formula, symmetry, experiment, method, remark, formation energy from the elements [eV/atom]
Au4Al, P213, -, GGA-PBEsol, -, -0.24
Ti2WRh, P4/mmm, -, GGA-PBEsol, -, -0.47
Ti3Fe3AsP2, P-62m, -, mBEEF, -, -0.85
Sc5PBi4, Immm, -, PET-OMat-S (machine-learned potential), -, -0.77
BaGa2Si2, Cmcm, -, rev-vdW-DF2, doubtful: it includes the strain energy of another functional's geometry, -0.33
Sc2Ge2Te5, Cm, -, optPBE-vdW, doubtful: it includes the strain energy of another functional's geometry, -0.70
Sc6NiGa5, Cmmm, -, r2SCAN meta-GGA, -, -0.62
Ca2RhZn3, P63/mmc, -, MACE-MPA-0 (machine-learned potential), -, -0.42
Pd3In, P63/mmc, "Pd3In (I4/mmm): formation enthalpy -212.6 kJ/mol (powder, 320 K, liquid-tin solution calorimetry)", HSE06 hybrid DFT, doubtful: it includes the strain energy of another functional's geometry, -0.62
BaSe3, Cmcm, -, HSE06 hybrid DFT, -, -1.15
Ni2CuTe6, C2/m, -, MACE-MPA-0 (machine-learned potential), doubtful: it includes the strain energy of another functional's geometry, -0.17
Sc3Ru2PdIn3, P-62m, -, HSE06 hybrid DFT, doubtful: it includes the strain energy of another functional's geometry, -0.60
SrAgSbSe3, P21/m, -, GGA-PBEsol, -, -0.79
InGa5Sb3Bi2As, Pmm2, -, r2SCAN meta-GGA, -, -0.17
YO2, C2/m, -, LAK, doubtful: it includes the strain energy of another functional's geometry, -3.31
CsF2, I4/mmm, -, SevenNet-l3i5 (machine-learned potential), doubtful: it relaxed to a cell whose proportions differ from the given one's by over 8%, -1.89
TaCrFe2Ir12, Pmm2, -, r2SCAN meta-GGA, not the ground state, -0.27
YSc2N3, Pmmn, -, PET-OMAD-S (machine-learned potential), -, -1.98
Ta5WRu6, Immm, -, GGA-PBEsol, -, -0.31
K2Au4AsPSe8, P222, -, GGA-PBEsol, -, -0.28
Pd3InSn, C2/m, -, SevenNet-0 (machine-learned potential), -, -0.50
LaIrAs2, R-3m, -, HSE06 hybrid DFT, doubtful: it includes the strain energy of another functional's geometry, -1.15
K2NaP, P63mc, -, SevenNet-0 (machine-learned potential), -, -0.23
FrK2Ag3Bi2, R-3m, -, GGA-PBEsol, -, -0.24